First-principles data

compound, symmetry, system, theory, remark, result, experimental value
niobium diselenide, "P6₃/mmc, hexagonal", (0001) in-plane biaxial strain of -2%, GFN1-xTB (tight binding), -, volume 16.9 Å3/atom, unstrained NbSe2 (P-6m2): volume 21.56 Å³/atom (diffraction)
InSbSn, "Cm, monoclinic", -, PBEsol, -, volume 27.0 Å3/atom, -
ordered Cd₀.₂₅Zn₀.₇₅O, "R3̄m, rhombohedral", (0001) in-plane biaxial strain of +1%, PBEsol, -, strong optical absorption onset E_onset at 10 μm⁻¹ 2.461 eV; reflectivity R(λ = 589 nm) 21.07 %; refractive index at 589 nm 2.652; k (589 nm) 0.320; refractive index at 193 nm 2.300; k (193 nm) 0.917, -
SeTe₂, "P6₃mc, hexagonal", +1.5% strain applied along the [0001] axis, LDA, -, computed electronic band gap 0.49 eV, -
Ag₅Ni₄, "I4/mmm, tetragonal", -, PET-OMat-S (machine-learned potential), without LO-TO splitting, maximum zone-center phonon frequency (no LO-TO splitting) 249 cm⁻¹, -
CuMoSe₄, "P1̄, triclinic", "P1̄ chemical order, 0% hetero-pairs", HSE06, -, density of states N(E) averaged over approximately EF ± 0.4 eV 0.398 states/eV per atom, -
Al₂Co₄CrFe, "R3̄m, rhombohedral", -, PBEsol, -, density of states N(E) averaged over approximately EF ± 0.2 eV 0.595 states/eV per atom; spin polarization near EF 94.40 %; G_Hill 107.0 GPa; Hill Young's modulus EH 275.9 GPa; elastic modulus C11 393.7 GPa; elastic modulus C12 146.1 GPa, -
BaLa₂O₂, "I4/mmm, tetragonal", (110) in-plane biaxial strain of +3%, r²SCAN, -, E(ε) − E(0) 11.31 meV/atom; avg. in-plane stress (+ = tension) 1.757 GPa, -
Co₂Ni₂RuSi₁₀, "R3m, rhombohedral", -, r²SCAN, -, density of states N(E) averaged over approximately EF ± 0.4 eV 0.247 states/eV per atom, -
IrNi₂PtTi₂Zn₂, "P4̄m2, tetragonal", -, HSE06, -, density of states N(E) averaged over approximately EF ± 0.2 eV 0.419 states/eV per atom, -
C6H5IN2, P-1, -, r²SCAN+D3(BJ), -, formation energy -0.03 eV per atom, -
ordered Hg₀.₁₂₅Mg₀.₈₇₅S₀.₇₅Se₀.₂₅, "P3m1, trigonal", -, r²SCANh, -, volume 23.8 Å3/atom, -